Computed values

crystal & symmetry & system & theory & remark & theoretical band gap [eV] & observed \\
\hline
Sb4SSeTe4 & No. 6 & - & r2SCAN+D4 & - & 0.41 & - \\
In2Ga2AlSb2As3 & No. 8 & - & RPBE+D3 & doubtful: so small a gap may close between the k-points & 0.04 & - \\
Pd2InSb & Pmma & (100) surface, 7.9 Å film & DFT (PBE) & - & 0.00 & - \\
TlTaS3 & Pnma & (010) surface, 6.9 Å film & DFT (PBEsol) & - & 1.75 & bulk TlTaS3 (chain structure of edge-sharing double octahedra, Pnma): band gap = 0.78 eV (powder, optical measurement) \\
GeBi2Te4 & R3m & sheet, 1 layer & rev-vdW-DF2 & - & 0.38 & bulk GeBi2Te4 (R-3m): band gap = 0.18 eV \\
WSeTe & No. 160 & two-dimensional crystal, 3 layers thick & PBE0@PBE & doubtful: the step to a band edge, which was taken from another method's bands, may not hold here & 1.26 & - \\
SnGe & No. 156 & - & DFT-LDA & - & 0.00 & - \\
Zn3SO2(110) surface & No. 36 & 5.2 Å thick film & PBE0@PBE & - & 4.10 & - \\
Tl2VCS(11-20) surface & No. 187 & 5.1 Å thick film & r2SCAN+rVV10 & doubtful: so small a gap may close between the k-points & 0.02 & - \\
OsRuAl4 & C2/m & (110) surface, 5.9 Å film & HSE06 hybrid DFT & - & 0.00 & - \\
SnSi2C3 & No. 44 & - & HSE06@PBE & - & 1.91 & - \\
Al2InGaSb4 & No. 111 & - & DFT (PBE) & - & 0.34 & - \\
BaSrHf2O6 & No. 44 & - & HSE06@PBE & - & 5.72 & - \\
Pd5Pt7Zn2Al2 & I-42m & - & DFT (PBEsol) & - & 0.00 & - \\
CsCl-type CsBr(110) surface & No. 221 & 12.0 Å thick film & WC & - & 4.07 & bulk CsBr (CsCl type, Pm-3m): band gap = 7.3 eV (mostly low-temperature values) \\
Ge2SSe & No. 26 & two-dimensional crystal, 2 layers thick & optB86b-vdW & - & 1.27 & bulk Ge2SSe (alloy, Pnma): band gap = 1.38 eV (polarised absorption and photoreflectance) \\
CuGaO2 & Pna21 & (100) surface, 13.3 Å film & HSE06 hybrid DFT & - & 1.03 & bulk CuGaO2 (Pna21): band gap = 1.47 eV (powder, diffuse reflectance absorption edge) \\
hexagonal InN & - & - & r2SCAN+D3(BJ) & doubtful: the gap is so narrow that the bands may be crossed or inverted & 0.05 & band gap = 0.7 eV (approximate) \\
GeSi5(100) surface & No. 44 & H-passivated thin film, t = 7.8 Å & DFT (PBEsol) & - & 1.08 & - \\
PbSi2Ge2C5 & R3m & - & HSE06 hybrid DFT & - & 0.87 & - \\
SnGeO4 & No. 13 & - & DFT (PBE) & - & 1.28 & - \\
LiCrSSe(11-20) surface & No. 160 & 3.6 Å thick film & AM05 & - & 0.00 & - \\
TiZr2SiO8 & C2/m & - & GW (G₀W₀@PBEsol) & - & 3.11 & - \\
SnSe & - & (001)-oriented film, ca. 12 Å thick, outermost selenium exchanged for sulfur & PBE0@PBE & - & 1.80 & - \\